Calculated properties

## C15 MgCu2
vdW-DF-cx results
longitudinal sound velocity: 5.05 km/s
transverse speed of sound: 2.61 km/s
Debye characteristic temperature: 358 K
measured: Debye temperature 332 K (C15)

## Li (space group Im-3m)
DFT (r2SCAN) results
longitudinal sound velocity: 5.88 km/s
transverse speed of sound: 2.87 km/s
Debye characteristic temperature: 308 K
measured: longitudinal speed of sound 6030 m/s (bcc, 293 K), transverse speed of sound 2.3 km/s (polycrystal, 295 K, ultrasonic pulse-echo), Debye temperature 344 K (calorimetric, limit T to 0 K)